Formula & Space group & Case & experiment & Method & Remark & Average volume per atom [Å³/atom] \\
\hline
trigonal InGaSbCl & P3m1 & - & - & rev-vdW-DF2 & - & 30.0 \\
rhombohedral RhPt & R-3m & -0.8% (0001) biaxial strain & - & PBEsol & - & 14.1 \\
orthorhombic Pb$_2$SnS$_2$Se & Imm2 & -3% (001) biaxial strain & - & PBEsol & - & 24.9 \\
hexagonal Zr$_3$W$_2$Si$_3$ & P6$_3$/mcm & - & - & PET-OMat-S (machine-learned potential) & - & 17.1 \\
cubic Laves phase CaPt$_2$ & - & pressure: 1.5 GPa & - & r2SCAN & - & 18.5 \\
trigonal Ga$_3$AlN$_3$P & P3m1 & - & - & LDA & - & 13.0 \\
L12 Pt3Ga & Pm-3m & - & Pt3Ga (P4/mbm): volume = 14.76 Å³/atom (diffraction) & PBE & - & 15.3 \\
orthorhombic PdAg$_2$ZnAl$_4$ & Amm2 & +0.8% (010) biaxial strain & - & WC & - & 15.8 \\
K3VF8 & Cmcm & - & - & PBE+U & - & 20.1 \\
BaSrZr2O6 & Amm2 & -1.5% biaxial strain in the (010) plane & - & rigid-ion Morse (force field) & doubtful & 14.3 \\
orthorhombic Cu$_2$FI & Pmc2$_1$ & - & - & PBE & - & 22.5 \\
tetragonal PbCdS$_2$ & I4/mcm & - & - & r2SCAN & - & 22.8 \\
tetragonal ordered ZnS$_{0.8}$Se$_{0.2}$ & I-4m2 & +1.2% (001) biaxial strain & - & PET-OMat-S (machine-learned potential) & - & 21.1 \\
osbornite (titanium(III) nitride) & - & pressure: 9 GPa & TiN (Fm-3m) at ambient pressure: volume = 9.49 Å³/atom (diffraction) & PBEsol & - & 9.1 \\
tetragonal ordered Zn$_{0.25}$Cd$_{0.75}$Se & I-42m & - & - & LDA & - & 22.6 \\
orthorhombic Ag$_2$CuSn & Pmn2$_1$ & - & - & PET-MAD-S 1.6 (machine-learned potential) & - & 17.3 \\